Hf2RhAu [P4/mmm] by r2SCAN → volumetric mass density 14.91 g/cm^3, average nearest-neighbor distance ⟨dNN⟩ 2.849 Å, lattice constant a 3.207 Å, lattice parameter c 7.114 Å, mean Au-site bond distance (CN = 14) 3.111 Å
CsAgO2 [C2/c] by HSE06 → average bond length from Cs to its 6 closest atoms 3.147 Å
AlP [P42/mnm] by r2SCAN (remark: without LO-TO splitting) → highest-frequency Γ mode without LO–TO splitting 468 cm⁻¹
InBPAs [Pmm2] by r2SCAN → volumetric mass density 5.050 g/cm^3, average nearest-neighbor distance ⟨dNN⟩ 2.214 Å, lattice constant a 3.624 Å, lattice parameter b 3.707 Å, lattice parameter c 5.666 Å, mean B-site bond distance (CN = 4) 2.132 Å
HfTi4Mn [C2/m], (001) in-plane biaxial strain of -3.6%, no out-of-plane cell relaxation by r2SCAN (remark: without LO-TO splitting) → highest-frequency Γ mode without LO–TO splitting 330 cm⁻¹
TaWRu4Ir2 [C2/m] by HSE06 → calculated energy gap 0.00 eV
Zn5S2Se3 [Imm2], +2.4% uniaxial strain along [010] by MACE-MPA-0 (machine-learned potential) → volume 22.5 Å3/atom
Co2N (dicobalt nitride) [Pnnm] by vdW-DF-C09 → DOS within ~0.2 eV of EF 0.928 states/eV per atom
BiSbAlS4Br [Cm], biaxially strained by -2.4% in the (001) plane by rVV10 (remark: without LO-TO splitting) → highest-frequency Γ mode without LO–TO splitting 326 cm⁻¹
Sr2SeF2 [I4/mmm] by r2SCAN → lowest Γ-point phonon frequency excluding acoustic modes (imaginary reported as negative) 91.58 cm⁻¹, average lattice thermal conductivity at 300 K 5.438 W/mK, lattice thermal conductivity perpendicular to the c axis at 300 K 6.493 W/mK, lattice thermal conductivity in the c direction at 300 K 3.329 W/mK, isotropic average of the lattice thermal conductivity tensor at 300 K in the absence of isotopic disorder 5.520 W/mK
IrRhIn2 [P4/mmm] by SevenNet-0 (machine-learned potential) (remark: without LO-TO splitting) → highest-frequency Γ mode without LO–TO splitting 194 cm⁻¹
CaMgRh2N2 [P4/mmm] by r2SCAN → C33 654.8 GPa, C44 41.52 GPa, VRH Poisson's ratio 0.325, isotropic aggregate VP 5.829 km s⁻¹, transverse elastic wave velocity in the polycrystal 2.969 km s⁻¹, Debye temperature from elastic wave velocities 407.6 K
TiFeO3 [Amm2] by PBEsol+SOC → DOS within ~0.2 eV of EF 0.344 states/eV per atom, highest spin magnetic moment among all atomic sites 3.513 Bohr magnetons, largest orbital moment magnitude on any atom 0.082 Bohr magnetons; vs experiment: TiFeO3 (R-3): ordered moment = 4 μB (for Fe, approximate, neutron diffraction)
Ag2La3In [P4/mmm] by PBEsol → Hill-averaged shear modulus GH 13.74 GPa, polycrystalline Young's modulus (Hill) 38.11 GPa, C11 63.13 GPa, C12 49.85 GPa, C13 53.99 GPa, C33 62.00 GPa
Ta2Se [P4/nmm], -2.4% uniaxial deformation along [110] by HSE06+D3(BJ) → DOS within ~0.2 eV of EF 0.388 states/eV per atom, energy relative to the unstrained structure 11.45 meV per atom, uniaxial stress (+ tensile, − compressive) -9.163 GPa
AgInSe2 (silver indium diselenide) [R3m] by PBEsol+D3 (remark: doubtful: it includes the strain energy of another functional's geometry) → total-energy difference E − E_I-42d 74.62 meV per atom
K2HgSiS4 [I-42m] by HISS+SOC → electron effective mass 0.29 mₑ
NaSbW2O8 [I-4] by PBEsol → formation energy -1.98 eV per atom
MgZn2SeTe2 [I-4m2] by HSE06 → highest zone-center phonon frequency of the computed cell 299.5 cm⁻¹
Na2PbBr4 [Cmmm] by LDA → average high-frequency dielectric constant 3.649, static refractive index n(0) averaged over directions 1.910
Ge4Si3C [Pm], (100) in-plane biaxial strain of -3.6%, no out-of-plane cell relaxation by HSE06 → calculated energy gap 0.00 eV
Ba3Ti2S6 [I4/mmm] by PBEsol → lattice constant a 4.719 Å, lattice parameter c 24.25 Å, volumetric mass density 4.305 g/cm^3, average nearest-neighbor distance ⟨dNN⟩ 2.556 Å, minimum first-shell distance around Ba 3.110 Å, maximum first-shell bond length around barium 3.788 Å
RbKCaH4 [I4mm] by PBEsol+D3(BJ) → lowest Γ-point phonon frequency excluding acoustic modes (imaginary reported as negative) 73.12 cm⁻¹, average high-frequency dielectric constant 3.127, static refractive index n(0) averaged over directions 1.768, ne − no -0.012
WAl2 [Cmcm], P = 3 GPa by PBEsol → lowest Γ-point phonon frequency excluding acoustic modes (imaginary reported as negative) 127.1 cm⁻¹
LaTiIr2Ga [I-4m2] by HISS → lowest Γ-point phonon frequency excluding acoustic modes (imaginary reported as negative) 85.72 cm⁻¹
CsRhTe2 [R-3m] by LDA → reciprocal of the direction-averaged inverse hole effective mass 0.929 mₑ
La2W4Pb2SiGeC2 [I4mm] by LAK → DOS within ~0.4 eV of EF 0.412 states/eV per atom
NaK2Br3 [I4/mmm] by TM → formation energy -1.85 eV per atom
SrCaMo2O8 [I-4] by r2SCAN-L → electron effective mass 2.90 mₑ
GaAs (gallium(III) arsenide) [P42/mnm], biaxially strained by +2.4% in the (001) plane by LDA (remark: without LO-TO splitting) → highest-frequency Γ mode without LO–TO splitting 277 cm⁻¹; vs experiment: unstrained GaAs (F-43m): highest zone-centre phonon = 268.2 cm⁻¹ (far-infrared ellipsometry)
K2CaI4 [C2/m] by PBEsol → volume 40.6 Å3/atom
VSn2I6 [C2/m] by N12 (remark: doubtful: it includes the strain energy of another functional's geometry) → formation energy -0.44 eV per atom